Within DFT (PBEsol), Hf$_2$NbGa (P4/mmm) is found to have a calculated band gap of 0.00 eV.

Au2WS4 (I-42m) (on the lattice of Ag2WS4) was studied in SG4, where its calculated band gap equals 0.82 eV.

Ga$_2$InNAs$_2$ (Cm) was studied in SOGGA11, where its calculated band gap equals 0.00 eV.

NbMo$_4$Pt$_2$Al (P$\bar{4}$m2) was studied in SOGGA11, where its calculated band gap equals 0.00 eV.

Ba$_2$GeO$_4$ (I4/mmm) was studied in HSE06 hybrid DFT, where its calculated band gap equals 4.22 eV.

Within HSE06 hybrid DFT, Hg2Zn2Se3Te (C2) is found to have a calculated band gap of 0.89 eV.

Al$_2$PSb (Cm) was studied in evGW@r²SCAN, where its calculated band gap equals 1.70 eV.

Within HSE06 hybrid DFT, Pb$_2$SeS (P4mm) is found to have a calculated band gap of 0.65 eV. In the lab, PbS0.5Se0.5 (alloy, Fm-3m) shows a band gap of 0.33 eV (300 K).